Calculated properties

| Compound | Symmetry | Case | Theory | Remark | Result | experimental value |
|---|---|---|---|---|---|---|
| cristobalite-like boron phosphate | - | biaxially strained by +1.6% in the (001) plane | DFT (PBEsol) | - | total energy per atom referenced to zero strain 0.903 meV per atom; average of the two in-plane principal stresses (tension taken as positive) 1.304 GPa | - |
| ordered Mg₀.₅Zn₀.₅O | R3m, no. 160 | under biaxial strain of +1.5% in the (0001) plane, other dimensions fixed | DFT (PBE) | - | total energy per atom referenced to zero strain 4.739 meV per atom; average of the two in-plane principal stresses (tension taken as positive) 4.191 GPa | - |
| Cs₂VPbBr₆ | Fm3̄m, no. 225 | - | DFT (PBEsol) | - | net spin moment 0.3 μB per atom | - |
| Li2SrTa2O7 | I4/mmm | -1.2% biaxial strain in the (001) plane | AM05 | - | theoretical Eg 2.1 eV | unstrained Li2SrTa2O7 (I4/mmm): band gap = 3.9 eV (powder, diffuse reflectance) |
| wurtzite Si₀.₅Ge₀.₅ | P6₃mc, no. 186 | -3% uniaxial strain parallel to [112̄0] | DFT (PBE) | - | total energy per atom referenced to zero strain 9.652 meV per atom; uniaxial tensile stress (negative in compression) -4.726 GPa | - |
| zinc tantalate (ZnTa₂O₆) | P4₂/mnm, no. 136 | - | DFT (PBEsol) | - | D_calc 8.416 g/cm3; average nearest-neighbor distance ⟨dNN⟩ 1.994 Å; lattice parameter along the a axis 4.747 Å; unit-cell parameter c 9.162 Å; mean distance between the zinc site and the 6 closest atoms 2.108 Å | - |
| FeNiB₂ | Imma, no. 74 | - | DFT (PBE) | doubtful: it includes the strain energy of another functional's geometry | enthalpy of formation -0.3 eV per atom | - |
| SbF₄I | P4/nmm, no. 129 | - | PBE+D3(BJ) | - | DOS near EF (about ±0.4 eV) 0.312 states/eV per atom | - |